DFT results

Crystal; Symmetry; Case; Theory; Result; expt.
NaInO2; R-3m, no. 166; -; GGA-PBEsol; "lowest optical phonon frequency at Γ (imaginary shown as negative) 146.6 cm-1; average κL at 300 K 9.877 W/(m K); lattice thermal conductivity perpendicular to the c axis at 300 K 12.48 W/(m K); Tr(κL)/3 at 300 K with zero isotopic mass variance 9.888 W/(m K)"; -
high-pressure rhombohedral KO3Cl; -; -; GGA-PBEsol; formation energy per atom -0.8 eV per atom; KO3Cl (P21/m): formation enthalpy = -397.7 kJ/mol (298.15 K, National Bureau of Standards evaluation of thermochemical measurements)
Al2PAs; R-3m, no. 166; -; GFN1-xTB (tight binding); "Hill shear modulus 35.59 GPa; Hill Young's modulus EH 94.12 GPa; stiffness matrix element C11 136.7 GPa; stiffness matrix element C12 62.21 GPa; stiffness matrix element C13 69.60 GPa; stiffness matrix element C33 118.6 GPa"; -
Pt; Fm-3m, no. 225; +4.5% uniaxial strain parallel to [110]; AM05+SOC; volume 15 Å³/atom; unstrained Pt (Fm-3m): volume = 15.09 Å³/atom (diffraction)
cubic AlSb; -; -3% isotropic strain within the (110) plane; GGA-PBEsol; volume 28 Å³/atom; unstrained AlSb (F-43m): volume = 28.86 Å³/atom (diffraction)
rock-salt SrS; -; -; GGA-PBE; formation energy per atom -2.1 eV per atom; formation enthalpy = -452.3 kJ/mol, or -2.344 eV/atom (298 K)
InAlN2; R3m; -; GGA-PBEsol; "cell length a 3.301 angstrom; c-axis length 16.41 angstrom; density 5.463 g/cm³; mean NN distance 1.952 angstrom; shortest N–X distance (X in the first shell) 1.863 angstrom; distance from N to its farthest first-shell neighbor 2.175 angstrom"; -
B2 RuGa; -; -; r²SCAN; "stiffness matrix element C44 123.8 GPa; ħω_p (directional average) 7.584 eV; direction-averaged ρλ 5.853 10⁻¹⁶ Ω m²; Poisson's ratio (Voigt–Reuss–Hill average) 0.300; longitudinal wave velocity of the polycrystalline aggregate 5.894 km/s; S-wave velocity of the polycrystalline material 3.151 km/s"; -